We ran r2SCAN+SOC on the (110) surface of TaW2Mo8 in C2/m (4.1 Å film) and found that its DOS near EF (about ±0.2 eV) is 0.842 states/eV per atom. When orthorhombic tungsten diphosphide is calculated with DFT-PBEsol, the cell volume per atom is 14.5 Å3/atom. As measured, it has a volume of 14.64 Å³/atom (diffraction). We ran DFT-HSE06 on the (100) surface of Fe5Co3 in I4/mmm (9.9 Å film) (remark: doubtful: it includes the strain energy of another functional's geometry) and found that its specific surface energy is 2.38 J m⁻². When V_F⁰ (site 2 of 3) in HgAgF₆ in #2 (32-atom cell, from the pure elements) is calculated with SOGGA11 (remark: doubtful: it includes the strain energy of another functional's geometry), the defect formation energy is -0.58 eV. We ran DFT-HSE06 on the (100) surface plane of Zn₂BeTe₃ in #44 (8.4 Å film) and found that its IP is 5.77 eV. We ran DFT-HSE06 on Y_Zr in TaZr₂Ba₃O₉ in #164 (1 in 4) and found that its energy of substitution is -0.98 eV. When Snᵢ⁰ in SnY₂CaN in #123 (30-atom cell) is calculated with TM, the DOS near EF (about ±0.4 eV) is 0.362 states/eV per atom. We ran DFT-r2SCAN on Li substituting for Mg in MgPt2Ga in I4/mmm (1 in 8) and found that its DOS near EF (about ±0.4 eV) is 0.219 states/eV per atom. We ran HISS on a (101̄0)-oriented film of Hf₆Sb₂As (about 13 Å thick (on the ordered crystal's own axes)) and found that its DOS near EF (about ±0.2 eV) is 0.417 states/eV per atom. We ran DFT-r2SCAN on V_F⁰ in palladium trifluoride in #167 (32-atom cell) and found that its DOS near EF (about ±0.4 eV) is 0.498 states/eV per atom. We ran HSE06+SOC on an ultrathin sheet of MoZnF₆ in #12 (1 layer) and found that its calculated band gap is 2.30 eV. We ran DFT-r2SCAN on Hg_Zn (site 1 of 2) in ordered Mg₀.₂₅Zn₀.₇₅Se in #121 (1 in 12) and found that its a-axis lattice constant is 5.761 Å, its c is 11.56 Å, its average distance from the dopant site to its 4 nearest neighbors is 2.643 Å and its relative change in volume per atom is 1.616 %. When Ag_Fe (next to 4 Fe and 4 Ge) in D03 Fe₃Ge (4.17% Ag) is calculated with MS1, the DOS near EF (about ±0.4 eV) is 0.695 states/eV per atom, the spin polarisation near the Fermi level is -16.57 %, the total magnetization of the cell is 46.66 μB and the maximum local spin moment is 2.541 μB. When V_Zr⁰ (site 2 of 3) in Zr₅YN₆ in #12 (36-atom cell) is calculated with DFT-r2SCAN, the DOS near EF (about ±0.4 eV) is 0.248 states/eV per atom. When the (112̄0) surface plane of NiCo₂PdGe₂ in #156 (8.0 Å film) is calculated with optB86b-vdW, the DOS near EF (about ±0.2 eV) is 0.891 states/eV per atom, the spin polarisation near the Fermi level is -31.95 % and the maximum local spin moment is 1.091 μB. When WC-type tantalum nitride is calculated with DFT-HSE06, the calculated band gap is 0.00 eV. As measured, TaN (ε, hexagonal B35) has a band gap of 0 eV (a metal, no gap).